Task: estimate the DFT (PBEsol) result for Sc incorporated on the Gd sublattice (Sc$_{Gd}$) (site 1 of 3) in B-Gd$_2$O$_3$ (16.7% Sc).
Answer: theoretical maximum bandgap in the neighbourhood of the Fermi energy 2.890 eV and theoretical energy gap between occupied and unoccupied states 2.890 eV
Measurements on Gd2O3 (C2/m) find an optical gap of 5.1 eV (roughly, at an unstated temperature, by electron energy-loss spectroscopy, on a thinned polycrystal).

Q: What does r2SCAN meta-GGA give for MnAg$_2$SbSe$_4$ (Pmn2$_1$)?
A: The average DOS within approximately ±0.4 eV of the Fermi level is 0.228 states/eV per atom, the spin polarization near E$_F$ is 19.74 %, the Hill shear modulus is 7.89 GPa, the polycrystalline Young's modulus (Hill) is 22.38 GPa, the highest spin magnetic moment among all atomic sites is 4.256 μB and the Poisson's ratio (Voigt–Reuss–Hill average) is 0.417.

Q: What does r2SCAN+SOC give for La2Pd2Pb (P4/mbm)?
A: The average DOS within approximately ±0.4 eV of the Fermi level is 0.557 states/eV per atom.

Q: What does HSE06 hybrid DFT give for the AuV$_4$C$_2$S (11$\bar{2}$0) surface (P$\bar{6}$m2) (6.0 Å film)?
A: The WF is 4.26 eV.

Q: What does rVV10 give for ordered PtS$_{1.5}$Te$_{0.5}$ (P1)?
A: The cell volume per atom is 21.0 Å3/atom.

Q: What does mBEEF give for ZnPdTi$_2$ (I4/mmm)?
A: The average DOS within approximately ±0.2 eV of the Fermi level is 1.127 states/eV per atom and the ⟨v$_F$⟩ is 3.796 10⁵ m/s.

Q: What does r2SCAN+rVV10 give for Cu incorporated on the Ta sublattice (Cu$_{Ta}$) (site 1 of 2) in 6R-TaS$_2$ (R3m) (1 in 8)?
A: The ΔE$_{sub}$ is 3.51 eV.

Task: estimate the DFT (PBEsol) result for the Au$_3$Pt (11$\bar{2}$0) surface (P$\bar{6}$m2) (7.0 Å film) (remark: doubtful).
Answer: average DOS within approximately ±0.2 eV of the Fermi level 0.494 states/eV per atom

Task: estimate the DFT-LDA result for the (0001) surface of Fe2Co2Ge (R-3m) (12.4 Å film).
Answer: WF 4.46 eV

Q: What does DFT-LDA give for the PdV$_2$ (100) surface (P4/nmm) (7.4 Å film) (remark: doubtful)?
A: The WF is 3.83 eV.

Q: What does r2SCAN meta-GGA give for PtSc$_6$S$_2$ (P$\bar{6}$2m)?
A: The C33 is 129.8 GPa, the C44 is 64.50 GPa, the Poisson's ratio (Voigt–Reuss–Hill average) is 0.377, the aggregate compressional wave velocity V$_P$ is 4.852 km s⁻¹, the speed of sound (shear waves, polycrystal) is 2.157 km s⁻¹ and the Debye temperature from elastic wave velocities is 271.4 K.

Task: estimate the DFT (PBEsol) result for P incorporated on the O sublattice (P$_{O}$) (3-fold site) in M-type TaGdO$_4$ (C2/c) (1 in 16).
Answer: ΔE$_{sub}$ 7.28 eV

Task: estimate the r2SCAN meta-GGA result for the Al$_3$Zn (110) surface (P4/mmm) (6.0 Å film).
Answer: surface energy γ 1.08 J/m^2

Q: What does SevenNet-0 (machine-learned potential) give for a neutral Si-on-Ag antisite (site 4 of 4) in CaAg4Al8Si (P4mm) (28-atom cell, from the pure elements)?
A: The E$_{form}$ is 0.22 eV.

Q: What does r2SCAN+SOC give for the Pt$_3$Rh (11$\bar{2}$0) surface (R$\bar{3}$m) (5.5 Å film)?
A: The average DOS within approximately ±0.2 eV of the Fermi level is 1.655 states/eV per atom.

Q: What does vdW-DF3-opt1 give for a neutral In vacancy defect (Vac$_{In}$) in InAu$_4$Sc$_2$Mg (R$\bar{3}$m) (32-atom cell, from the pure elements) (remark: doubtful: it includes the strain energy of another functional's geometry)?
A: The E$_{form}$ is 1.80 eV.

Task: estimate the r2SCAN+D3(BJ) result for Cu incorporated on the Si sublattice (Cu$_{Si}$) in orthorhombic SiS$_2$ (Ibam) (1 in 12).
Answer: theoretical maximum bandgap in the neighbourhood of the Fermi energy 2.545 eV and theoretical energy gap between occupied and unoccupied states 0.237 eV

Q: What does DFT (PBEsol) give for the (101) surface of Zr2Ir (I4/mcm) (10.6 Å film)?
A: The WF is 3.82 eV.

Task: estimate the r2SCAN meta-GGA result for neutral Cu at an interstitial site (Cu$_{i}$) in WK$_2$Cl$_4$Br$_2$ (I4/m) (36-atom cell, from the pure elements) (remark: doubtful: two programs disagree under PBEsol).
Answer: E$_{form}$ -2.43 eV

Q: What does r2SCAN meta-GGA give for Zn incorporated on the Tl sublattice (Zn$_{Tl}$) in TlKSe$_3$ (Cmc2$_1$) (1 in 8) (remark: doubtful)?
A: The ΔE$_{sub}$ is 1.06 eV.

Task: estimate the DFT (PBEsol) result for TlBa$_2$PCl$_2$ (P$\bar{6}$m2) (remark: doubtful).
Answer: m$_h$* (harmonic average over directions) 6.468 m0

Q: What does DFT (PBEsol) give for the (110) surface of altaite (PbTe) (6.8 Å film)?
A: The surface energy γ is 0.51 J/m^2.

Task: estimate the r2SCAN meta-GGA result for C incorporated on the N sublattice (C$_{N}$) (site 1 of 2) in ZrY$_5$N$_6$ (C2/m) (1 in 18).
Answer: a 5.933 angstrom, unit cell dimension b 10.27 angstrom, unit cell dimension c 5.931 angstrom, average nearest-neighbor distance at the 6-coordinate dopant site 2.422 angstrom and lattice volume change on a per-atom basis 0.793 %

Task: estimate the HSE06 hybrid DFT result for the W$_4$Ta$_5$ (110) surface (I4/mmm) (6.8 Å film).
Answer: theoretical VBM–CBM gap 0.00 eV